At the PET-OMAD-S+D3(BJ) (machine-learned potential) level, BeCl2 (P-3m1) shows a bulk modulus B of 34 GPa.

According to Stillinger-Weber (force field), a sheet of WSeTe (+1.5% biaxial strain in its plane) (remark: without LO-TO splitting) has a highest Γ-point phonon frequency of 343 cm-1.

According to PET-MAD-S 1.6 (machine-learned potential), NaLaMoO5 (P4/nmm) has a softest optical mode frequency at q = 0 (negative if unstable) of -63.13 cm-1.

At the PET-OMAD-S (machine-learned potential) level, LiAg7 (Fm-3m) (under uniaxial strain of +0.8% in the [110] direction) shows a strain energy of 0.293 meV/atom and a uniaxial normal stress (compression negative) of 0.734 GPa.

According to PET-MAD-S 1.6 (machine-learned potential), SiO2 (I41/amd) has a bulk modulus B of 239 GPa. As measured, SiO2 (amorphous, fused silica) has a bulk modulus of 36.9 GPa (Corning 7940).

At the PET-MAD-S 1.6 (machine-learned potential) level, 6H-SiC (initial symmetry P63mc, configuration 1) shows an energy per atom referenced to the R3m structure of -1.76 meV/atom.

At the PBEsol level, a two-dimensional (2D) nanosheet of TaS2 (+2.4% equibiaxial in-plane strain) shows an average nearest-neighbor distance of 2.480 Å, a thickness between the outermost atoms of 3.067 Å, a min. S–1NN distance of 2.480 Å and a maximum distance from S to its first-shell neighbors of 2.480 Å.

At the PET-OMAD-S (machine-learned potential) level, A15 Ta3Sn shows an arithmetic mean of the Voigt and Reuss shear moduli of 61.16 GPa, a Hill-averaged Young's modulus of 164.7 GPa, a C11 of 319.6 GPa, a C12 of 109.0 GPa and a C44 of 41.81 GPa.

According to PET-MAD-S 1.6 (machine-learned potential), PbSn4Te5 (I4/mmm) (under uniaxial strain of +2% in the [100] direction) has a cell volume per atom of 33.3 Å3/atom.

At the PET-OMat-S (machine-learned potential) level, LuTaO4 (P-4m2) (pressurized to 6 GPa) shows a softest optical mode frequency at q = 0 (negative if unstable) of -127.8 cm-1.

At the PET-OMat-S+D3(BJ) (machine-learned potential) level, TaSbMo2O11 (R3m) shows a softest optical mode frequency at q = 0 (negative if unstable) of -57.75 cm-1.

At the r²SCAN+D3(BJ) level, LaYO3 (P-3m1) ((0001) biaxial strain, ε∥ = +1.6%, ε⊥ = 0) shows a me* of 1.01 mₑ.

At the HSE06 level, a two-dimensional (2D) nanosheet of VBr3 (+0.5% equibiaxial in-plane strain) shows a conduction band minimum below the vacuum level of 4.94 eV.

At the PBEsol level, K3TaNb2O9 (Amm2) shows a computed energy band gap of 1.90 eV.

At the PBE level, CuCo4AlSe8 (F-43m) (ε = -1.5% along [111], all other strain components zero) shows a computed minimum direct band gap of 0.381 eV.

At the PBE level, CsCl-type VRu shows a cell volume per atom of 13.6 Å3/atom. In the lab, VRu (Pm-3m) shows a volume of 13.50 Å³/atom (diffraction).